Calculated properties

Compound & Space group & Functional & Remark & Highest-frequency Γ mode without LO–TO splitting [1/cm] & experiment \\
\hline
CaCuO2 & Cmmm & DFT-r2SCAN & has imaginary modes; without LO-TO splitting & 547 & CaCuO2 (infinite-layer, P4/mmm): highest zone-centre phonon = 573 cm⁻¹ (film, 300 K, infrared reflectivity) \\